GeSi5C2 in Pmm2, +1.2% uniaxial strain along [100]
functional: HISS
total energy per atom referenced to zero strain: 1.704 meV atom⁻¹
σ$_{uniaxial}$ (tensile > 0): 3.095 GPa

cubic MnZrCa$_2$O$_6$ in Fm$\bar{3}$m
functional: MS-B86bl
remark: not the ground state
net spin moment: 0.30 μB/atom

Mn2NiMoO6 in R3
functional: GGA-PBEsol
remark: doubtful
spin polarization near the Fermi level: 2.16 %

monoclinic Hg$_3$PClI$_2$ in Pm
functional: SCAN+rVV10
mean atomic volume: 31.1 A^3/atom

orthorhombic Ga$_4$S$_4$TeSe in Imm2
functional: r²SCAN
minimum optical phonon frequency ω$_{min}$ at the Γ point (imaginary modes negative): 54.11 1/cm
one-third of the trace of the high-frequency dielectric tensor: 5.387
orientationally averaged refractive index in the long-wavelength limit: 2.321

monoclinic GaIn$_3$Se$_3$S in Cm, ε_[001] = +1%, uniaxial
functional: HSE06+D3(BJ)
remark: without LO-TO splitting
highest Γ-point phonon frequency: 297 1/cm

orthorhombic InTi$_2$Hf$_3$ in Cmmm
functional: GGA-PBEsol
Debye temperature from elastic wave velocities: 257.6 K

trigonal CV$_2$ in P$\bar{3}$m1, ε_[11$\bar{2}$0] = -1.2%, uniaxial
functional: HSE
mean atomic volume: 10.4 A^3/atom
experiment: unstrained CV2 (Pbcn): volume 10.99 Å³/atom (diffraction)

orthorhombic CdCs$_2$SeS in Ima2
functional: MACE-MPA-0 (machine-learned potential)
mean atomic volume: 38.0 A^3/atom

tetragonal NbTi$_3$C$_2$N$_2$ in P4mm
functional: r²SCAN
crystallographic density D$_x$: 5.907 g/cc
mean NN distance: 2.122 angstrom
a-axis length: 3.065 angstrom
c: 8.632 angstrom
average nearest-neighbor distance at the 6-coordinate Nb site: 2.184 angstrom

tetragonal TiAg$_4$Te$_4$ in I$\bar{4}$2m
functional: r2SCAN+rVV10
hole eff. mass (directional harmonic avg.): 0.744 mₑ

orthorhombic MoAg$_2$BaS$_4$ in I222
functional: MACE-MPA-0 (machine-learned potential)
remark: not the ground state; doubtful: it relaxed to a cell whose proportions differ from the given one's by over 8%
minimum optical phonon frequency ω$_{min}$ at the Γ point (imaginary modes negative): -44.75 1/cm

BaAlAu2Zn in I-4m2
functional: GGA-PBEsol
intrinsic resistivity at 300 K: 27.9 μΩ·cm

monoclinic LuSr$_2$SbO$_6$ in C2/m, at the lattice parameters of Sr$_2$LuBiO$_6$
functional: r²SCAN
mean NN distance: 2.152 angstrom
average nearest-neighbor distance at the 6-coordinate Sb site: 2.014 angstrom

monoclinic Ba$_5$S$_4$Se in C2/m
functional: GGA-PBEsol
ΔE$_f$: -2.14 eV atom⁻¹

NbVO5 in Ama2, +3.6% biaxial strain in the (001) plane, other dimensions held
functional: r²SCAN
remark: without LO-TO splitting
highest Γ-point phonon frequency: 1015 1/cm